Calculated properties

* rhombohedral Mo2SSeTe2 [R3m]: rVV10 (remark: without LO-TO splitting) ω_max(Γ) 384 cm⁻¹
* trigonal Mg3Pb3Se5Te [P3m1]: PBEsol (remark: without LO-TO splitting) ω_max(Γ) 289 cm⁻¹
* hexagonal RbY2TlSe4 (rubidium yttrium thallium selenide) [P-6m2]: PET-MAD-S 1.6 (machine-learned potential) (remark: without LO-TO splitting) ω_max(Γ) 234 cm⁻¹
* In4O4I3Br [Cm]: SevenNet-0+D3(BJ) (machine-learned potential) (remark: without LO-TO splitting) ω_max(Γ) 505 cm⁻¹
* monoclinic cadmium orthogermanate [C2/m], at the lattice parameters of Cd2SnO4: HSE06 (remark: without LO-TO splitting) ω_max(Γ) 661 cm⁻¹
* orthorhombic intermetallic TaW3 [Immm], (001)-plane biaxial strain: +2%: PET-OMAD-S (machine-learned potential) (remark: without LO-TO splitting) ω_max(Γ) 205 cm⁻¹
* tetragonal CdLi2SiSe4 [I-4], under uniaxial strain of -2.4% in the [100] direction: vdW-DF-cx (remark: without LO-TO splitting) ω_max(Γ) 419 cm⁻¹
* ZnTe [P6422]: LDA (remark: without LO-TO splitting) ω_max(Γ) 209 cm⁻¹; vs measured: ZnTe (zinc blende, F-43m): highest zone-centre phonon 177 cm⁻¹ (single crystal, 300 K, off-resonance Raman)